tiemannite (HgSe)
functional: DFT-LDA
nearest-neighbor distance averaged over all atoms: 2.629 Å
a: 6.072 Å
avg. NN distance at the Se site (4 neighbors): 2.629 Å
experiment: a = 6.08 Å

cubic ReSTe in F-43m, +4.5% [001]/[110] shear strain
functional: GGA-PBE
nearest-neighbor distance averaged over all atoms: 2.500 Å
shortest Te–neighbor distance in the first coordination shell: 2.793 Å
maximum first-shell Te–neighbour separation r_max: 2.860 Å

orthorhombic ZnGa2As2 (zinc gallium arsenide) in Cmmm, in the MgGa2As2 lattice
functional: r2SCAN meta-GGA
nearest-neighbor distance averaged over all atoms: 2.694 Å
avg. NN distance at the Zn site (6 neighbors): 2.753 Å

tetragonal intermetallic CoAlCu2 in P4mm, in the CoNiCu2 lattice
functional: GGA-PBEsol
nearest-neighbor distance averaged over all atoms: 2.437 Å
avg. NN distance at the Al site (12 neighbors): 2.485 Å

InGaSe2 (indium gallium selenide), two-dimensional (2D) nanosheet, biaxial in-plane strain ε = -0.75%
functional: GGA-PBE
nearest-neighbor distance averaged over all atoms: 2.584 Å
separation of the outermost nuclei along the surface normal: 5.153 Å
shortest Ga–neighbor distance in the first coordination shell: 2.532 Å
maximum first-shell Ga–neighbour separation r_max: 2.643 Å

orthorhombic HfWO5 (hafnium tungsten oxide) in Pmn21, +2% equibiaxial strain in (100), other strain components zero
functional: r2SCAN meta-GGA
nearest-neighbor distance averaged over all atoms: 1.902 Å
shortest Hf–neighbor distance in the first coordination shell: 2.000 Å
maximum first-shell Hf–neighbour separation r_max: 2.147 Å

WSnS3Se in P3m1, +2% biaxial strain in the (0001) plane, other dimensions held
functional: PBE+D3(BJ)
nearest-neighbor distance averaged over all atoms: 2.542 Å
shortest W–neighbor distance in the first coordination shell: 2.476 Å
maximum first-shell W–neighbour separation r_max: 2.476 Å

rhombohedral IrCo3Si4 (iridium cobalt silicide) in R3, +1.5% [0001]/[1-100] shear strain
functional: r2SCAN meta-GGA
nearest-neighbor distance averaged over all atoms: 2.321 Å
shortest Co–neighbor distance in the first coordination shell: 2.291 Å
maximum first-shell Co–neighbour separation r_max: 2.804 Å

Li4SnH4 in I4/m
functional: GGA-PBEsol
remark: doubtful
nearest-neighbor distance averaged over all atoms: 1.964 Å
lattice parameter c: 3.778 Å

rhombohedral WZr4C5 (tungsten zirconium carbide) in R-3m, in the WTi4C5 lattice
functional: GGA-PBEsol
nearest-neighbor distance averaged over all atoms: 2.141 Å
avg. NN distance at the Zr site (6 neighbors): 2.169 Å

rhombohedral intermetallic WAl in R-3m, in the TiAl lattice
functional: GGA-PBE
nearest-neighbor distance averaged over all atoms: 2.866 Å
avg. NN distance at the W site (12 neighbors): 2.874 Å

Ti5CN4 in I4/m, +1.6% biaxial strain in the (001) plane, other dimensions held
functional: r2SCAN meta-GGA
nearest-neighbor distance averaged over all atoms: 2.125 Å
shortest Ti–neighbor distance in the first coordination shell: 2.125 Å
maximum first-shell Ti–neighbour separation r_max: 2.207 Å